Calculated properties

compound  space group  case  theory  remark  result  experiment
polar orthorhombic zirconium(IV) oxide  -  (100) surface plane, 5.3 Å film  RPBE  -  electron affinity 3.29 eV  ZrO2 (phase not stated): electron affinity = 2.4 eV
ordered Mg0.5Zn0.5O  R-3m  (10-10) surface plane, 5.3 Å film  DFT-PBE  -  ionization energy 4.84 eV  -
β-indium(II) selenide  -  substitutional Sn impurity at the In site (Sn_In), 1 in 16  PBE+D3(BJ)  -  substitution energy 1.01 eV  -
MoW2S6  Cm  2D sheet, 1 layer  PBE+D3(BJ)  -  mean distance to the nearest neighbour 2.406 Å; height between the outermost atoms 3.149 Å; lattice constant a 3.158 Å; lattice constant b 16.41 Å  -
CoNiGeSi  -  (001) film, about 9 Å thick (on the ordered crystal's own axes), with Pt for the outermost Co  DFT (r2SCAN)  -  density of states within about 0.2 eV of the Fermi level 0.445 states/eV per atom  -
RuTaN  P4/nmm  (100) surface plane, 6.0 Å film  DFT (r2SCAN)  -  work function 4.24 eV  -
4H-carborundum  P63mc  (10-10) surface plane, 10.7 Å film, hydrogen-capped  DFT-PBE  doubtful: it includes the strain energy of another functional's geometry  surface energy relative to the bulk and H2 molecules -0.089 J/m²  -
B20 AlPt  P213  (001) surface plane, 7.4 Å film  WC  -  computed band gap 0.00 eV  bulk AlPt (P213): band gap = 0 eV (a metal, no gap)
rocksalt indium mononitride  Fm-3m  (001) surface plane, 11.6 Å film  DFT-PBEsol  -  mean distance to the nearest neighbour 2.309 Å; distance between the film's outermost nuclei 9.274 Å; shortest distance between two atoms 2.302 Å  -
CsCl-type FeTi  -  (110) surface plane, 4.1 Å film  WC  -  density of states within about 0.2 eV of the Fermi level 1.470 states/eV per atom  -
NiPdGe2  Pmn21  (100) surface plane, 3.6 Å film  DFT-PBE  -  work function 4.80 eV  -
GeSc2Te4  I-4m2  (100) surface plane, 5.9 Å film  DFT-PBEsol  doubtful: it includes the strain energy of another functional's geometry  surface energy 0.26 J/m²  -
TiWSi2  P-6m2  substitutional Mo impurity at the W site (Mo_W), 1 in 9  DFT (r2SCAN)  doubtful: it includes the strain energy of another functional's geometry  substitution energy -0.41 eV  -
Ta2O5 (ditantalum pentoxide)  Cmmm  substitutional N impurity at the O site (N_O) (site 2 of 3), 20% N  DFT-PBEsol  doubtful: the moment doesn't fit the electron count, so bands are partly filled on this k-mesh  net spin moment of the cell 0.806 μB; largest spin moment on one atom 0.469 μB  -
ordered Sn1.5Ge0.5C  P3m1  -  DFT-PBE  -  lattice constant a 3.820 Å; lattice constant c 9.732 Å; density 6.114 g/cm³; mean distance to the nearest neighbour 2.291 Å; shortest distance between two atoms 2.218 Å  -
InI (indium monoiodide)  Cmcm  (100) surface plane, 9.5 Å film  r²SCAN+D4  -  electron affinity 3.37 eV  -
ordered In0.5Ga0.5N  Pmn21  -  DFT-PBE  -  lattice constant a 3.387 Å; lattice constant b 5.946 Å; lattice constant c 5.480 Å; density 6.398 g/cm³; mean distance to the nearest neighbour 2.014 Å; shortest distance between two atoms 1.949 Å  -
TiP (titanium(III) phosphide)  P63/mmc  (11-20) surface plane, 8.6 Å film  DFT (LDA)  doubtful: it includes the strain energy of another functional's geometry  surface energy 2.13 J/m²  -
SnGe5  P3m1  (11-20) surface plane, 8.4 Å film, hydrogen-capped  DFT-PBEsol  -  electron affinity 3.82 eV  -
Al5Nb3  Pmmm  neutral Al vacancy (V_Al) (site 1 of 4), 32-atom cell, Nb-rich  RPBE  doubtful: it includes the strain energy of another functional's geometry  formation energy 1.71 eV  -
zinc-blende ScN  F-43m  -  DFT-PBE  -  volume 14.7 Å³ per atom  ScN (Fm-3m): volume = 11.39 Å³/atom (diffraction)
PtPdTe2  P21/m  -  DFT-PBE  -  density of states within about 0.2 eV of the Fermi level 0.517 states/eV per atom  -
MoGeSi  I4mm  (110) surface plane, 11.5 Å film  DFT-PBEsol  -  work function 4.27 eV  -
ordered Sn0.5Ge0.5Se2  P2/m  -  DFT (LDA)  -  density of states within about 0.4 eV of the Fermi level 0.264 states/eV per atom  -
Sn2MgO3  C2/m  2D sheet, 2 layers  PBE+D3  -  ionization energy 4.33 eV  -
AlGa5P6  Pm  neutral Ga vacancy (V_Ga) (site 5 of 5), 24-atom cell, from the pure elements  DFT-PBEsol  -  formation energy 4.14 eV  -
ZrCl3  P63/mcm  Hf substituting for Zr, 25% Hf  LAK  -  density of states within about 0.4 eV of the Fermi level 0.225 states/eV per atom  -
Nb3TaAl4O16  Immm  neutral Al vacancy (V_Al) (site 1 of 2), 24-atom cell, from the pure elements  DFT (LDA)  doubtful: it includes the strain energy of another functional's geometry  formation energy 12.56 eV  -
hexagonal trisodium bismuthide  P63/mmc  (0001) surface plane, 4.8 Å film  DFT (LDA)  -  ionization energy 2.47 eV  -
AlCl3 (aluminium trichloride)  C2/m  2D sheet, 3 layers  HSE06@PBE  -  electron affinity 2.06 eV  -
WMo2S6  -  sheet  HSE06@PBE  -  electron affinity 3.71 eV  -
rhombohedral bismuth(III) iodide  -  2D sheet, 3 layers  DFT (LDA)  -  cleavage energy 0.14 J/m²  -